crystal, space group, case, functional, remark, calculated smallest direct gap [eV], experimental value
CuNa2P, Cmcm, uniaxial strain ε = +1.2% along [100], PBEsol+D3(BJ), -, 0.737, -
WSSe, -, two-dimensional (2D) nanosheet, GGA-PBEsol, -, 1.744, -
InSbSe3, R3m, at the lattice parameters of BiSbSe3, HSE06 hybrid DFT, -, 0.871, unstrained InSbSe3 (Pnma): band gap 0.92 eV (optical measurement)
Os2P2NCl, Pc, -, HSE06@PBE, -, 1.147, -
HgMg3S4, P3m1, -, HSE06@PBE, -, 2.275, -
HfZrSi2O8, I-4m2, "-4.5% biaxial strain in the (001) plane, other dimensions held", HSE06@PBE, -, 7.946, -
rutile magnesium fluoride, -, -, GGA-PBEsol, -, 6.915, band gap 12.2 eV
SnCdCs2Br2Cl4, I4/mmm, -, LAK, -, 2.934, -
Ge2Si, Imm2, -, HSE06 hybrid DFT, -, 1.748, -
ZnCdS2, P3m1, -1% biaxial strain parallel to (0001), GLLB-SC, -, 2.696, -
HgCdS2, P3m1, uniaxial strain ε = +2% along [11-20], GGA-PBEsol, doubtful: the gap is so narrow that the bands may be crossed or inverted, 0.030, -
Cs2InAlH6, Fm-3m, -, HSE06 hybrid DFT, -, 1.819, -
CuGaAsCl, I212121, at 4 GPa, GGA-PBE, -, 0.525, -
Ga2TeSe, P3m1, -, HSE06@PBE, -, 1.032, "GaTe0.5Se0.5 (alloy, monoclinic, C2/m): band gap 1.8 eV (nanostructure, photoluminescence)"
PtSnS2Se2, P3m1, -, HSE06@PBE, -, 1.653, -
As2Te3, -, "sheet, +1.2% biaxial strain in its plane", HSE06@PBE, -, 1.063, -
SnGeSi4, P3m1, "+1.5% uniaxial strain along [1-100], other dimensions held", HSE06 hybrid DFT, -, 0.722, -
Sn3HfO8, P-4m2, -, HSE06@PBE, -, 2.988, -
antifluorite rubidium sulfide, -, -, DFT-LDA, -, 2.231, -
TiHfLaKO6, F-43m, pressurized to 2 GPa, r2SCAN meta-GGA, -, 2.888, -
rock-salt magnesium selenide, -, -, GGA-PBEsol, -, 2.528, "MgSe (zinc blende, F-43m): band gap 4.05 eV (300 K)"
β-TaNO, -, uniaxial strain ε = -3.6% along [001], GGA-PBEsol, -, 1.870, "unstrained TaNO (P21/c): smallest direct gap 2.67 eV (powder, optical)"
Zn3MgO4, P3m1, +1% biaxial strain parallel to (0001), r2SCAN meta-GGA, -, 1.671, "Mg0.25Zn0.75O (alloy, wurtzite, P63mc): band gap 3.8 eV (film, 300 K, optical absorption)"
GaBP2, R3m, -2% biaxial strain parallel to (0001), PBE+D4, doubtful: the gap is so narrow that the bands may be crossed or inverted, 1.340, -